In experiments on HfO2 (Fm-3m) at ambient pressure, the volume is 11.15 Å³/atom (diffraction). cubic hafnium dioxide in Fm$\bar{3}$m (at 3 GPa) was studied in GGA-PBE, where its volume per atom equals 10.9 Å³/atom. NbTi2TaSi4 in Pmmm (at 16 GPa) was studied in GGA-PBEsol, where its average DOS within approximately ±0.2 eV of the Fermi level equals 0.495 states/eV per atom. Within rev-vdW-DF2, Sn3Ge2 in R-3m (remark: doubtful: it includes the strain energy of another functional's geometry) is found to have an enthalpy of formation of 0.14 eV per atom. ordered Mg$_{0.5}$Zn$_{0.5}$O in P3m1 (at 5 GPa) was studied in r²SCAN, where its ε$_{s}$ equals 6.8. Within PET-OMat-S (machine-learned potential), Hf1 Pd1 Ru1 Si2 in I$\bar{4}$m2 is found to have a bulk modulus B$_{0}$ of 181 GPa. In the lab, Ga3AlN4 (alloy, P63mc) shows a band gap of 3.95 eV (film, 106 nm, 300 K, spectroscopic ellipsometry). Ga3AlN4 in P-43m was studied in WC, where its computed lowest direct bandgap equals 2.057 eV. tetragonal lead titanium oxide in P4mm (under biaxial strain of +0.8% in the (001) plane) was studied in GW (G0W0 from PBE), where its computed lowest direct bandgap equals 3.585 eV. Mn2 O1 Se1 in P$\bar{4}$m2 was studied in mBJ, where its computed band-gap energy equals 0.57 eV. Within LDA, Co1 Ru7 in Pmmm (under biaxial strain of +2.4% in the (001) plane) is found to have a magnetization M of 0.10 μ_B/atom. A two-dimensional structure of Cd1 Se1 Sn1 Te1 (constrained to the SnGeSeTe lattice) was studied in LDA (remark: doubtful), where its E$_{vac}$ − E$_{F}$ equals 4.90 eV. CdSnO2 in P4mm was studied in vdW-DF-cx (remark: doubtful: it relaxed to a cell whose proportions differ from the given one's by over 8%), where its computed band-gap energy equals 0.67 eV. Within GGA-PBEsol, Al6 Ta1 Ti1 in C2/m (under biaxial strain of +2% in the (001) plane) is found to have an average DOS within approximately ±0.2 eV of the Fermi level of 0.298 states/eV per atom, a strain energy of 9.377 meV/atom and a direction-averaged in-plane stress σ$_{ip}$ (positive for tension) of 4.793 GPa. Pb3ZrTi2O9 in P4mm was studied in GGA-PBE, where its cell parameter a equals 3.924 angstrom, its unit-cell parameter c equals 13.99 angstrom, its ρ$_{calc}$ equals 7.341 g/cc and its average nearest-neighbor distance equals 2.038 angstrom. Within GGA-PBE, Mo1 N2 Ti1 in P$\bar{3}$m1 (remark: doubtful) is found to have an average DOS within approximately ±0.2 eV of the Fermi level of 0.295 states/eV per atom. Bi2 Br3 P3 Sb2 in Cm was studied in LDA (remark: doubtful: it includes the strain energy of another functional's geometry), where its enthalpy of formation equals -0.07 eV per atom. Measurements on Co1 Fe1 (phase not stated) find a band gap of 0 eV (metallic, no gap). Co1 Fe1 in R$\bar{3}$m (CuPt-type input structure) was studied in r²SCAN, where its computed band-gap energy equals 0.00 eV.